Compound  Symmetry  Case  Functional  Remark  Result  measured
tetragonal NaO3Ta  -  -  MACE-MPA-0+D3(BJ) (machine-learned potential)  -  atomic volume 12.0 Å^3/atom  NaO3Ta (Pnma): volume = 12.54 Å³/atom (diffraction)
Ag2AuIn2  I4mm  -  DFT (r2SCAN)  doubtful: the k-mesh, or the interpolation on it, may be too coarse  electronic density of states near the Fermi level (within about 0.2 eV) 0.254 states/eV per atom  -
Hf4InSn  Cmmm  -  DFT-PBEsol  -  electronic density of states near the Fermi level (within about 0.2 eV) 0.501 states/eV per atom  -
Hg2SiTe4  I-42m  -  mBEEF  -  formation enthalpy -0.19 eV per atom  -
Re2SSe3  P3m1  -  rev-vdW-DF2  doubtful: it relaxed to a cell whose proportions differ from the given one's by over 8%  formation enthalpy -0.17 eV per atom  -
AsCrPd5  P4/mmm  -  DFT-PBEsol  not the ground state; doubtful  MAE per atom (> 0 for easy axis) 0.005 meV per atom  -
GeIn2MgN4  Pmm2  -  BLYP  doubtful: it includes the strain energy of another functional's geometry  formation enthalpy 0.12 eV per atom  -
BrI5Ti2  Amm2  (001) plane strained biaxially by +2%  HSE06+D3  -  theoretical lowest direct band-gap energy E_dir 1.584 eV; ΔE vs. the undeformed cell 2.480 meV per atom; mean biaxial stress (tension positive) 0.674 GPa  -